DFT results

r2SCAN meta-GGA gives BaAl2Te4 (Cccm) an atomic volume of 36.2 A^3/atom. Experiment gives BaAl2Te4 (P4/nbm) a volume of 34.77 Å³/atom (diffraction).
CHGNet 0.3.0+D3(BJ) (machine-learned potential) predicts that monoclinic Ga3 In3 P4 Sb2 (Cm) ((001)-plane biaxial strain: -1.6%) has an atomic volume of 24.5 A^3/atom.
r2SCAN+rVV10 predicts that YNiHgGe2 (I-4m2) (+1.5% biaxial strain in the (001) plane) has an atomic volume of 18.6 A^3/atom.
PET-OMat-S (machine-learned potential) gives CdCN2 (R-3m) (-1.5% biaxial strain in the (11-20) plane) an atomic volume of 13.6 A^3/atom. Experimentally, unstrained CdCN2 (R-3m) has a volume of 13.10 Å³/atom (diffraction).
HSE06 hybrid DFT predicts that alpha-germanium telluride (R3m) (P = 1.5 GPa) has an atomic volume of 26.5 A^3/atom. In experiments on GeTe (Fm-3m) at ambient pressure, the volume is 27.16 Å³/atom (diffraction).
DFT (PBEsol) gives tetragonal As1 Lu1 O8 P1 Y1 (I-4m2) an atomic volume of 12.2 A^3/atom.
PET-MAD-S 1.6 (machine-learned potential) gives orthorhombic K2 Li4 P1 Sb1 (Pmm2) an atomic volume of 24.2 A^3/atom.
HSE06+D3 gives monoclinic silver metaborate (C2/c) an atomic volume of 12.3 A^3/atom.
B3LYP gives hexagonal Cs1 Ir1 Se2 (P63/mmc) an atomic volume of 26.9 A^3/atom.
HSE06 hybrid DFT gives TaMoVCrC2 (P4mm) (-1% uniaxial strain along [110]) an atomic volume of 11.2 A^3/atom.
HSE06 hybrid DFT predicts that monoclinic magnesium tungstate (P21/c) has an atomic volume of 26.8 A^3/atom. As measured, MgWO4 (P2/c) has a volume of 11.00 Å³/atom (diffraction).
PET-OMat-S (machine-learned potential) gives hexagonal Ag1 Al3 Cu1 Ni1 Zr3 (P-6) an atomic volume of 17.2 A^3/atom.